Computed values

## PbSrLi2Br6 in #146
r2SCAN+rVV10 results
Li–Br nearest-neighbor distance: 2.65 Å
Pb–Br nearest-neighbor distance: 3.03 Å
Sr–Br nearest-neighbor distance: 3.03 Å

## V2CrNi9 in P4/mmm
DFT (r2SCAN) results
saturation magnetisation μ_0M_s: 0.38 T
spin polarisation at the Fermi level: 88 %

## Cu3Ag4RbF12 in #204
DFT (r2SCAN) results
Cu–F nearest-neighbor distance: 1.89 Å
Ag–F nearest-neighbor distance: 2.35 Å
Rb–F nearest-neighbor distance: 3.11 Å

## AlAu2Ca in #166
DFT (r2SCAN) results
Au–Al nearest-neighbor distance: 2.64 Å
Ca–Au nearest-neighbor distance: 3.14 Å

## Ni2EuGeSi in #107
DFT (r2SCAN) results
volume: 16.2 Å³/atom

## HgCuRb2Br6 in #14
r2SCAN+U+rVV10 results
Cu quadrupolar coupling constant C_Q (absolute value): 42.4 MHz
highest Cu NQR frequency: 21.2 MHz

## C6H10N8O8Zn3 in #14
r2SCAN+rVV10 results
volume: 10.0 Å³/atom
experimental value: volume = 10.25 Å³/atom (120 K, diffraction)

## FeMnKCl6 in #149
r2SCAN+U+rVV10 shifted to the HSE06 gap results
refractive index perpendicular to the c axis at 589 nm: 1.99
refractive index n_c at 589 nm: 1.85